| crystal | symmetry | case | functional | remark | result | measured |
|---|---|---|---|---|---|---|
| AlBNP | No. 187 | - | rev-vdW-DF2 | - | volume 13.0 Å³/atom | - |
| GaAlN2 | No. 156 | under biaxial strain of -0.5% in the (0001) plane | BLYP | - | strain energy 0.810 meV atom⁻¹; average of the two in-plane principal stresses (tension taken as positive) -2.129 GPa | - |
| Si5CGe4 | R3m | +2% biaxial strain in the (0001) plane | DFT (PBE) | - | volume 20.4 Å³/atom | - |
| ZrTi3O8 | No. 21 | - | GFN1-xTB (tight binding) | - | volume 10.8 Å³/atom | - |
| TiN | - | - | RPBE | - | N(E) within ~0.2 eV of EF 0.409 states/eV per atom; Fermi-surface average of vF 7.225 10⁵ m/s | - |
| anti-NiAs-type NbN | - | optimized from the NiAs prototype | DFT (r2SCAN) | - | heat of formation -1.13 eV per atom | NbN (phase not stated): formation enthalpy = -236.4 kJ/mol (298.15 K) |
| NaLiTa2Se6 | Cmmm | - | MACE-MPA-0 (machine-learned potential) | - | K0 63 GPa | - |
| CuC5N3H4S | No. 4 | under 4 GPa | PBE+D3 | doubtful | effective mass of electrons 2.79 m₀ | - |
| rutile TiO2 | No. 136 | - | GFN1-xTB (tight binding) | - | arithmetic mean of the Voigt and Reuss shear moduli 87.77 GPa; isotropic Young's modulus in the Voigt–Reuss–Hill (VRH) scheme 219.2 GPa; energy difference ΔE with respect to the C2/c phase -76.46 meV atom⁻¹; Poisson's ratio νH in the Hill approximation 0.249 | shear modulus = 111 GPa (rutile), Young's modulus = 277 GPa (rutile), Poisson's ratio = 0.278 (rutile) |
| InScZnO4 | No. 160 | under 4 GPa | DFT-LDA | - | effective mass of electrons 0.27 m₀ | - |
| TiTa | No. 65 | under biaxial strain of +3% in the (001) plane | SevenNet-0 (machine-learned potential) | - | lowest zone-centre optic mode frequency (negative when imaginary) 63.19 cm-1 | - |
| FePtGe2 | No. 4 | - | HSE03 | - | net spin moment 0.00 Bohr magnetons per atom | - |
| AuAg2Bi2 | No. 64 | under biaxial strain of -1.2% in the (100) plane | DFT (r2SCAN) | - | longest Ag–neighbour distance in the first coordination sphere 3.039 Å; out-of-plane strain normal to (100) 1.275 % | - |
| CuNi4AlSe8 | No. 216 | - | DFT (PBE) | - | heat of formation -0.33 eV per atom | - |
| Pt2InP | No. 31 | - | DFT (r2SCAN) | - | N(E) within ~0.2 eV of EF 0.288 states/eV per atom | - |
| NaTlSb2S4 | No. 12 | - | PBE0@PBE | - | theoretical Eg (direct) 1.677 eV | - |
| wurtzite GaP | No. 186 | under biaxial strain of -1% in the (0001) plane | HSE06@PBE | - | theoretical Eg (direct) 2.215 eV | GaP (P63mc): band gap = 2.19 eV (nanostructure, film, 10 K, photoluminescence excitation) |
| Ti4CN3 | Pmmm | at 12 GPa | DFT (r2SCAN) | - | N(E) within ~0.4 eV of EF 0.343 states/eV per atom | - |
| LaLuTa2O8 | No. 3 | - | hybrid DFT (HSE06) | - | theoretical Eg (direct) 5.772 eV | - |
| La2Ag3Au3Al4 | No. 38 | in the La2Ag3Cu3Al4 lattice | DFT (PBE) | - | N(E) within ~0.4 eV of EF 0.426 states/eV per atom | - |
| GaS | - | sheet, in the GaSe lattice | DFT (PBE) | - | mean NN distance 2.424 Å; geometric thickness (center to center of the outermost atoms) 4.499 Å; mean S-site bond distance (CN = 3) 2.424 Å | - |
| Li2TaNbO6 | No. 146 | - | HSE06@PBE | - | theoretical Eg (direct) 6.016 eV | - |
| hexagonal VSi2 | - | - | DFT (PBEsol) | - | volume 12.5 Å³/atom | volume = 12.82 Å³/atom (diffraction) |
| Cs2Sn2Cl3Br3 | No. 99 | under biaxial strain of +1.6% in the (110) plane | DFT (PBEsol) | - | mh* (harmonic average over directions) 0.208 m₀; average of the two in-plane principal stresses (tension taken as positive) 0.416 GPa | - |
| CsCoGaF6 | Imma | - | PBE+U | - | unit-cell parameter a 7.414 Å; lattice constant b 7.477 Å; unit-cell parameter c 10.46 Å | - |
| CdZn3Te4 | P3m1 | +1.2% biaxial strain in the (0001) plane | CHGNet 0.3.0 (machine-learned potential) | - | strain energy 1.176 meV atom⁻¹; average of the two in-plane principal stresses (tension taken as positive) 0.480 GPa | - |
| δ-MoN | No. 186 | - | DFT-LDA | doubtful: it includes the strain energy of another functional's geometry | heat of formation -1.05 eV per atom | MoN (phase not stated): formation enthalpy = -70 kJ/mol |
| GaAl3N2P2 | Pm | - | HSE06@PBE | - | theoretical Eg (direct) 1.593 eV | - |
| Hg3ZnTe4 | No. 115 | under biaxial strain of +2.4% in the (001) plane | DFT (r2SCAN) | - | lowest zone-centre optic mode frequency (negative when imaginary) 22.81 cm-1 | - |
| TiWCo2 | No. 123 | - | PET-OMat-S (machine-learned potential) | - | arithmetic mean of the Voigt and Reuss shear moduli 56.12 GPa; isotropic Young's modulus in the Voigt–Reuss–Hill (VRH) scheme 154.7 GPa; c11 342.8 GPa; c12 111.4 GPa; c13 187.9 GPa; c33 252.3 GPa | - |
| MnFeCo3Ni3 | No. 99 | - | DFT (r2SCAN) | - | N(E) within ~0.2 eV of EF 0.645 states/eV per atom; DOS spin polarization near EF -54.49 %; max. atomic spin moment ms 3.357 μ_B | - |
| LiLaTa2O6 | No. 123 | - | SevenNet-l3i5 (machine-learned potential) | - | lowest zone-centre optic mode frequency (negative when imaginary) -190.8 cm-1 | - |